Within PET-OMAD-S (machine-learned potential), AlB2N3 [P-4m2, No. 115] (biaxially strained by +0.5% in the (001) plane) is found to have a cell volume per atom of 7.3 Å3/atom. As measured, PdGe (Pnma) has a volume of 15.75 Å³/atom (diffraction). Within DFT (PBEsol), PdGe [P4/nmm] is found to have a cell volume per atom of 15.4 Å3/atom. Within DFT (PBEsol), ZrTiFeAl3 [R3m, No. 160] is found to have a cell volume per atom of 15.5 Å3/atom. Within MACE-MPA-0 (machine-learned potential), RuNi3Si8 [Pm-3m, No. 221] (biaxially strained by +1.6% in the (001) plane) is found to have a cell volume per atom of 14.0 Å3/atom.